Compound  Symmetry  Case  observed  Functional  Calculated minimum direct band gap [eV]
ZrGeO$_{4}$ (zirconium germanate)  I$\bar{4}$m2  (110) biaxial strain, ε = +4.5%  -  revPBE  2.999
GeSi2N4  Cc  -  -  PBEsol  3.281
wurtzite GaSb  P63mc  -  GaSb (P63mc): band gap 0.84 eV (nanostructure, monochromated valence EELS onset)  rSCAN  0.417
V$_{2}$O$_{5}$ (vanadium pentoxide)  P2$_{1}$/c  -  V2O5 (Pmmn): smallest direct gap 2.3 eV (powder, diffuse reflectance)  PBEsol  1.527
Al7PAs6  Imm2  +0.5% biaxial strain in the (001) plane  -  PBE  1.446
Si$_{2}$GeO$_{6}$  C2  (010) in-plane biaxial strain of +1.6%, no out-of-plane cell relaxation  -  HSE06@PBE  6.568
HfPtS$_{4}$  P2/m  (100) biaxial strain, ε = +1.5%  -  HSE06@PBE  1.856
ordered In$_{0.75}$Al$_{0.25}$P$_{0.5}$As$_{0.5}$  Pmm2  (001) biaxial strain, ε = +1.5%  -  HSE06@PBE  0.959
zinc-blende GeC  F-43m  -  -  GW (G0W0@PBE)  4.256
Bi$_{2}$O$_{2}$Se (bismuth oxyselenide)  I4/mmm  -  -  r2SCAN+D4  1.835
ordered MgTe$_{0.5}$S$_{0.5}$  P$\bar{4}$m2  -  -  HSE06  2.558
MgSnZn2O4  Cm  +4.5% uniaxial strain along [001]  -  HSE06@PBE  2.852
Sc3AlN4  Cmmm  -  -  r2SCANh  1.339
Sn3S2Se4  R3  -  -  RPBE+D3(BJ)  0.926
ordered Zr$_{0.25}$Ti$_{0.75}$O$_{2}$  Immm  (001) biaxial strain, ε = -1%  -  GFN1-xTB (tight binding)  1.623
Zr$_{8}$O$_{13}$  R$\bar{3}$  -  -  HSEsol  1.224